compound & space group & system & experimental value & method & remark & result \\
\hline
WSSe & R3m & atomically thin sheet, 4 layers thick & - & DFT (LDA) & doubtful & work function 5.88 eV \\
SiC & P6$_{3}$/mmc & - & SiC (R3m): volume 10.33 Å³/atom (diffraction) & MACE-MPA-0 (machine-learned potential) & - & volume 9.1 Å³ per atom \\
ordered Hg$_{0.5}$Zn$_{0.5}$Ga$_{2}$S$_{4}$ & P1 & neutral vacancy on the sulfur sublattice (site 2 of 4), supercell of 28 atoms & - & HSE06@PBE & - & calculated widest gap near the Fermi level 2.552 eV; calculated gap between filled and empty levels 2.552 eV \\
ordered In$_{0.5}$Ga$_{0.5}$Se & R3m & atomically thin sheet, 1 ML & - & r²SCAN+D3(BJ) & - & cleavage energy 0.26 J/m² \\
SiZrO$_{4}$ & I-4m2 & tantalum incorporated on the zirconium sublattice, ε$_{biaxial}$ = -3.6%, strain plane (001) in the ordered-cell basis, doping level 1/5 & - & WC & doubtful: it includes the strain energy of another functional's geometry & substitution energy 3.22 eV \\
ordered Na$_{0.5}$Li$_{0.5}$LaTi$_{2}$O$_{6}$ & I4/mmm & - & - & DFT-PBEsol & doubtful: the cell and its end members may not have kept one structure & energy of mixing from NaLaTi2O6 and LiLaTi2O6 in the P4/mmm structure 0.048 meV/atom \\
YScF$_{6}$ & Fm-3m & - & - & DFT (r2SCAN) & - & calculated band gap 7.83 eV \\
TiSbSe2Te2 & Pm & sheet, 2 layers & - & LDA+SOC & - & density of states within about 0.2 eV of the Fermi level 0.364 states/eV per atom \\
VWN2 & Imm2 & - & - & DFT-PBE & - & volume 9.5 Å³ per atom \\
rutile SnO$_{2}$ & P4$_{2}$/mnm & (001) facet, 8.0 Å thick film & - & DFT-PBEsol & - & mean distance to the nearest neighbour 2.003 Å; distance between the film's outermost nuclei 6.636 Å; shortest distance between two atoms 1.962 Å \\
AgInSe$_{2}$ & P4/nmm & (100) facet, 3.9 Å thick film & - & DFT (r2SCAN) & - & ionization potential 4.52 eV \\
La4ScIn3O12 & P-1 & - & - & DFT-PBEsol & - & energy of mixing from LaInO3 and LaScO3 in the Pnma structure 0.678 meV/atom \\
MgHf$_{2}$O$_{5}$ & Cmcm & (001) facet, 15.5 Å thick film & - & DFT-PBE & - & calculated smallest direct gap 4.033 eV \\
W$_{3}$GeSi$_{5}$ & Fmm2 & (010) facet, 20.7 Å thick film & - & DFT (LDA) & - & density of states within about 0.2 eV of the Fermi level 0.397 states/eV per atom \\
ordered SnAs$_{0.5}$P$_{0.5}$ & P4/mmm & - & - & DFT-PBE & - & density of states within about 0.4 eV of the Fermi level 0.363 states/eV per atom; shear modulus (Hill average) 35.75 GPa; Young's modulus (Hill average) 91.27 GPa; energy of mixing from SnP and SnAs in the Fm-3m structure 14.04 meV/atom; Poisson's ratio (Hill average) 0.277; longitudinal speed of sound in a polycrystal 4.343 km/s \\
AgCuCl$_{2}$ & P3m1 & (11-20) facet, 5.9 Å thick film & - & hybrid DFT (HSE06) & - & calculated smallest direct gap 3.148 eV \\